HISS+SOC predicts that a nanosheet of NbSe2Br2 (C2/m) (2 layers thick) has a calculated minimum vertical band gap of 2.404 eV.
r²SCAN predicts that the (11-20) surface of Rb2NaIrCl6 (P-3m1) (7.0 Å film) has a calculated minimum vertical band gap of 2.563 eV.
rev-vdW-DF2 predicts that a nanosheet of WMo2S6 (Cm) (2 layers thick) has a calculated minimum vertical band gap of 1.137 eV.
HSE06 gives a (100)-oriented Ca2CdAs2 surface (Cmc2_1) (8.6 Å slab) a calculated minimum vertical band gap of 1.071 eV. Experiment gives bulk Ca2CdAs2 (Cmc21) a band gap of 1.0 eV (UV/vis absorption).